DFT results

With DFT-PBEsol, we obtain for KFeSe2 in C2/c, No. 15 (-1.5% biaxial strain in the (001) plane) a maximum spin magnetic moment on a single atom of 2.675 Bohr magnetons, a strain energy of 1.650 meV per atom and an average in-plane normal stress (+ tensile, − compressive) of -0.639 GPa. Experiment gives unstrained KFeSe2 (C2/c) an ordered moment of 3 μB (for Fe, give or take 0.2).
With hybrid DFT (HSE06), we obtain for Y2IrPd3 in R-3m, No. 166 (remark: doubtful: it includes the strain energy of another functional's geometry) a formation energy of -0.86 eV/atom.